cubic δ-Bi2O3: theory against experiment

Volume
- calculated, DFT-PBEsol: 17.25 Å³/atom
- calculated, TPSS: 17.02 Å³/atom
- calculated, DFT (LDA): 16.4 Å³/atom
- calculated, PET-OMat-S (machine-learned potential): 17.44 Å³/atom
- lab: 16.19 Å³/atom (diffraction)

Lattice constant a
- calculated, DFT (LDA): 5.474 Å
- lab: 5.45 Å (diffraction)